Computed values

- RbFe2F7 [P4/mmm]: r²SCAN+U volume 15.4 Å³ per atom
- FeThI₅Cl [P1, #1]: r²SCAN+U volume 43.5 Å³ per atom
- CuAl₃Te₅ [C222₁, #20]: r²SCAN+rVV10 volume 29.4 Å³ per atom
- CsBiO2 [P21/c]: r2SCAN volume 23.5 Å³ per atom
- RbMoS2 [R-3m]: r2SCAN volume 22.7 Å³ per atom
- MnICl [Pmn2₁, #31]: r²SCAN+U+rVV10 volume 27.6 Å³ per atom
- (HClO)(IClO) [P2₁, #4]: r²SCAN+D4 volume 23.7 Å³ per atom
- thallium indium diselenide (TlInSe₂) [I4̄m2, #119]: r²SCAN+rVV10 volume 28.7 Å³ per atom [experimental value: TlInSe2 (I4/mcm): volume = 27.90 Å³/atom (diffraction)]